| Compound | Space group | Case | measured | Functional | Remark | Result |
|---|---|---|---|---|---|---|
| Sc2Te3 | R-3c | - | Sc2Te3 (Fddd): volume = 29.41 Å³/atom (298 K, diffraction) | PBEsol | - | average volume per atom 29.2 Å^3/atom |
| PdAuIn₂ | #225 | (110) facet, 7.0 Å slab | - | rev-vdW-DF2 | - | mean density of states in a window of roughly ±0.2 eV centred on E_F 0.331 states/eV per atom |
| HfMoSb | #139 | - | - | r²SCAN | - | formation enthalpy -0.37 eV/atom |
| Hf₂NbVN₄ | #8 | - | - | PBEsol | - | mean density of states in a window of roughly ±0.4 eV centred on E_F 0.293 states/eV per atom |
| Ti₃Co | #44 | - | - | r²SCAN | - | mean density of states in a window of roughly ±0.2 eV centred on E_F 1.071 states/eV per atom; mean Fermi speed 1.752 10⁵ m/s |
| Mg₁₅Sb | #187 | neutral antisite antimony on the magnesium sublattice (site 2 of 5), 48-atom supercell, Sb-rich conditions | - | r²SCAN+rVV10 | doubtful: it includes the strain energy of another functional's geometry | formation energy E_f -0.43 eV |
| CoNi₂CuAl₄ | #166 | silver-on-nickel substitution, site fraction 1/8 | - | LDA | - | mean density of states in a window of roughly ±0.4 eV centred on E_F 0.385 states/eV per atom |
| Ba3Ag2Zn4 | C2/m | (001) surface, 8.9 Å film | - | PBEsol | - | mean density of states in a window of roughly ±0.2 eV centred on E_F 0.668 states/eV per atom |